DFT results

Calculations on ordered Ba0.5Sr0.5ZrO3 (P4/mmm) (+1.8% shear deformation between [100] and [001]) with DFT-PBEsol (remark: doubtful: the result may have an error that comes from the set-up or the analysis) yield a conduction-band effective mass of 0.49 m0.
Calculations on cubic perovskite ZrBaO3 with DFT (LDA) (remark: without LO-TO splitting) yield a top zone-centre optical mode of 524 cm⁻¹. Experimentally, it has a highest zone-centre phonon of 516 cm⁻¹ (cubic perovskite, single crystal, infrared reflectivity with Kramers-Kronig analysis).
Calculations on Ag2MnGeS4 (I-42m) with PET-OMat-S (machine-learned potential) (remark: not the ground state) yield a ΔHf of -0.2 eV/atom.
With DFT-PBE, we obtain for RuPtGeSi (P21) (-2.25% biaxial strain in the (010) plane, other dimensions held) a ⟨dNN⟩ of 2.496 Å, a min. Pt–1NN distance of 2.483 Å and a maximum first-shell bond length around platinum of 3.014 Å.
With DFT-PBE, we obtain for Ti2AlLiO6 (Pmm2) (constrained to the LiAlZr2O6 lattice) (remark: doubtful: the cells may differ in a second way, such as a distortion that only some of them made, so their differences needn't come from the stated change) a ⟨dNN⟩ of 1.854 Å and a Ti-site bond length averaged over the 5 nearest neighbours of 1.995 Å.
Calculations on hcp Ag (P63/mmc) with EAM (force field) yield a cell volume per atom of 17 Å3/atom. When Ag (P63/mmc) is measured, the volume is 17.81 Å³/atom (diffraction).
Calculations on a freestanding sheet of ScTeCl (in-plane uniaxial ε = +2.4%, ⊥ shortest lattice translation) with DFT-HSE06 yield a calculated lowest direct bandgap of 3.174 eV.
Calculations on ordered Zr0.25Ti0.75Se2 (P-4m2) (biaxially strained by +2% in the (100) plane, cell otherwise fixed) with DFT-PBEsol yield a density of states N(E) averaged over approximately EF ± 0.4 eV of 0.411 states/eV per atom, a strain energy Es of 6.265 meV per atom and an average in-plane normal stress (+ tensile, − compressive) of 2.229 GPa.